Within r²SCAN, Cd1 Pb1 Sn2 Te4 [P2/m] is found to have an a-axis lattice constant of 7.732 angstrom, a cell parameter along the b axis of 4.496 angstrom, a c of 7.787 angstrom, a ρ$_{calc}$ of 6.948 g/cm³, a nearest-neighbor distance averaged over all atoms of 3.142 angstrom and a conventional unit-cell parameter β of 109.5 degrees.
Experimentally, unstrained Ag1 Se2 Y1 (orthorhombic, AgErSe2 type, P212121) has a density of 5.79 g/cm³ (X-ray density). Ag1 Se2 Y1 [C2/m] (under biaxial strain of -1% in the (010) plane) was studied in r²SCAN, where its a-axis lattice constant equals 15.42 angstrom, its cell parameter along the b axis equals 4.219 angstrom, its c equals 7.145 angstrom, its ρ$_{calc}$ equals 5.686 g/cm³, its nearest-neighbor distance averaged over all atoms equals 2.691 angstrom and its minimum first-shell distance around Y equals 2.859 angstrom.
Within r²SCAN, BaFeRhP2 [I-4m2] is found to have an a-axis lattice constant of 3.874 angstrom, a c of 12.59 angstrom, a ρ$_{calc}$ of 6.290 g/cm³, a nearest-neighbor distance averaged over all atoms of 2.489 angstrom and a mean Ba–neighbor distance (22 nearest neighbors) of 3.669 angstrom.
Experiment gives WIr (Pmma) a = 4.452, b = 2.76, c = 4.811 Å (diffraction, on the paper's own axes). Within r²SCAN, B19 WIr [Pmma] (+1.6% biaxial strain in the (001) plane) is found to have an a-axis lattice constant of 4.528 angstrom, a cell parameter along the b axis of 2.810 angstrom, a c of 4.779 angstrom, a ρ$_{calc}$ of 20.53 g/cm³, a nearest-neighbor distance averaged over all atoms of 2.757 angstrom and a minimum first-shell distance around W of 2.757 angstrom.
In1 Pd3 [Pm$\bar{3}$m] (under biaxial strain of +1.5% in the (111) plane) was studied in r²SCAN, where its a-axis lattice constant equals 4.021 angstrom, its ρ$_{calc}$ equals 11.09 g/cm³, its nearest-neighbor distance averaged over all atoms equals 2.817 angstrom, its minimum first-shell distance around In equals 2.817 angstrom, its distance from In to its farthest first-shell neighbor equals 2.870 angstrom and its strain component in the direction normal to (111) equals -1.351 %.
In the lab, Cs1 Nd1 O2 (β-RbScO2 type, P-6m2) at ambient pressure shows a density of 6.28 g/cm³ (powder). Cs1 Nd1 O2 [R$\bar{3}$m] (8 GPa) was studied in PBEsol, where its a-axis lattice constant equals 3.520 angstrom, its c equals 19.64 angstrom, its ρ$_{calc}$ equals 7.308 g/cm³, its nearest-neighbor distance averaged over all atoms equals 2.483 angstrom, its minimum first-shell distance around O equals 2.327 angstrom and its distance from O to its farthest first-shell neighbor equals 2.327 angstrom.
Within r²SCAN, Nb1 Pd4 [I4/m] is found to have an a-axis lattice constant of 6.295 angstrom, a c of 3.848 angstrom, a ρ$_{calc}$ of 11.29 g/cm³ and a nearest-neighbor distance averaged over all atoms of 2.754 angstrom.
Within r²SCAN, Ba3 In2 P4 [C2/c] is found to have an a-axis lattice constant of 14.06 angstrom, a cell parameter along the b axis of 10.91 angstrom, a c of 7.134 angstrom, a ρ$_{calc}$ of 4.643 g/cm³, a nearest-neighbor distance averaged over all atoms of 2.785 angstrom and a conventional unit-cell parameter β of 90.37 degrees.